Calculated properties

FePtNi (space group P3m1), biaxial ε∥ = -1.5%, (0001) plane / DFT-PBE / volume: 12.9 Å³/atom
WMoS4, atomically thin sheet, ΔL/L0 = +2% along the in-plane direction orthogonal to a shortest lattice vector, other dimensions clamped / HSE06@PBE / calculated smallest direct gap: 2.145 eV
hexagonal close-packed Zn / DFT-PBEsol / resistivity times mean free path, ρλ (in the basal plane): 10.42 10⁻¹⁶ Ω m² / resistivity times mean free path, ρλ (along c): 7.457 10⁻¹⁶ Ω m²
Co4GeSi3 (space group R3) / PET-OMat-S (machine-learned potential) / volume: 11.3 Å³/atom
Co3Pd (space group Imm2) / SevenNet-0 (machine-learned potential) / bulk modulus: 161 GPa
CdZnTe2 (space group P3m1), at 3 GPa / DFT-PBEsol (remark: without LO-TO splitting) / top optical phonon: 192 cm-1
GaAlO3 (space group R-3), at 4 GPa / DFT-PBE / volume: 9.3 Å³/atom
AuBiF4 (space group Cmmm) / DFT-PBE (remark: doubtful) / hole mass (harmonic mean over directions): 2.514 m_e
In2Si2O7 (space group C2/m), -1% biaxial strain in the (001) plane / CHGNet 0.3.0 (machine-learned potential) / energy relative to the unstrained cell: 1.158 meV/atom / mean in-plane stress, positive in tension: -1.625 GPa
Bi5SbSe6 (space group P3m1) / r²SCAN+rVV10 (remark: doubtful: it includes the strain energy of another functional's geometry) / energy of formation: -0.32 eV/atom
NiAl2 (space group P-3m1) / DFT (r2SCAN) / density of states within about 0.2 eV of the Fermi level: 0.374 states/eV per atom
4H-ZnS, initial structure: P63mc / MACE-MPA-0 (machine-learned potential) / volume: 20.2 Å³/atom; vs observed: volume = 19.81 Å³/atom (4-layer polytype, diffraction)
AlB2P3 (space group P3m1) / DFT (r2SCAN) / density of states within about 0.4 eV of the Fermi level: 0.145 states/eV per atom
Li2TaNbO6 (space group R-3) / MACE-MPA-0 (machine-learned potential) (remark: without LO-TO splitting) / top optical phonon: 883 cm-1
In2GaSb3 (space group Imm2) / PET-MAD-S 1.6 (machine-learned potential) / shear modulus (Hill average): 23.22 GPa / Young's modulus (Hill average): 59.22 GPa / Poisson's ratio (Hill average): 0.275 / Vickers hardness (empirical estimate): 3.506 GPa / longitudinal speed of sound in a polycrystal: 3.657 km/s / transverse speed of sound in a polycrystal: 2.037 km/s
Ti2IrPtSi4 (space group Pm) / DFT (LDA) / volume: 13.8 Å³/atom
TaNb2P3 (space group C2) / PET-OMAD-S (machine-learned potential) / shear modulus (Hill average): 98.48 GPa / Young's modulus (Hill average): 250.9 GPa / energy relative to the Cc order: -0.238 meV/atom
La2Ag4AlGa (space group R-3m) / DFT-PBEsol (remark: doubtful: it includes the strain energy of another functional's geometry) / energy of formation: -0.28 eV/atom
BaSrRu2O6 (space group P4/mmm), uniaxial strain ε = +1% along [110] / SevenNet-0 (machine-learned potential) / energy relative to the unstrained cell: 0.556 meV/atom / uniaxial stress, positive in tension: 1.406 GPa
corundum (Al2O3), biaxial ε∥ = -3.6%, (0001) plane / DFT-PBE / volume: 8.3 Å³/atom; vs observed: unstrained Al2O3 (R-3c): volume = 8.50 Å³/atom (diffraction)
WMoO6 (space group Pmm2), uniaxial strain ε = -0.75% along [001] / HSE06@PBE / calculated band gap: 1.84 eV
Rb2Ni3S4 (space group Fmmm) / DFT-PBEsol / calculated band gap: 0.72 eV
Lu3Fe6Ni2Tl (space group P63/mmc) / DFT-PBE / net moment: 1.06 μB/atom
Cu, biaxial ε∥ = +1.5%, (110) plane / EAM (force field) / volume: 12.3 Å³/atom; vs observed: unstrained Cu (Fm-3m): volume = 11.49 Å³/atom (180 K, diffraction)